Calculated properties

Compound  Symmetry  System  experimental value  Theory  Compression modulus [GPa]
zinc monoxide (ZnO)  F-43m, cubic  -  ZnO (wurtzite, P63mc): bulk modulus = 143 GPa  PET-OMAD-S (machine-learned potential)  143
dolomite-type CdMgC$_2$O$_6$  R-3, rhombohedral  -  -  PET-OMAD-S (machine-learned potential)  106
A15 Ti$_3$Sb  -  -  -  PET-OMAD-S (machine-learned potential)  111
wurtzite beryllium monoxide  P6$_3$mc, hexagonal  pressure: 5 GPa  BeO (P63mc) at ambient pressure: bulk modulus = 224 GPa (room temperature or extrapolated to static limit)  DFT (PBEsol)  238
B1 sodium iodide  -  -  bulk modulus = 17.9 GPa (4.2 K)  DFT (PBE)  15
Sc$_2$Al$_5$Rh  I4/mmm, tetragonal  -  -  DFT (PBEsol)  110
dicobalt phosphide (Co$_2$P)  Fm-3m, cubic  -  -  DFT (PBEsol)  248
AuInBi  P4/nmm, tetragonal  -  -  DFT (PBEsol)  73
ScYN$_2$  R3m, rhombohedral  -  -  DFT (PBE)  124
SrGaSnH  P3m1, trigonal  biaxial ε$_∥$ = +0.8%, (0001) plane  -  DFT (PBEsol)  42
IrPd  P4/mmm, tetragonal  -  -  PET-OMAD-S (machine-learned potential)  277
AgLa  Pm-3m  -  bulk modulus = 48.9 GPa (270 K, from measured elastic constants)  DFT (PBEsol)  58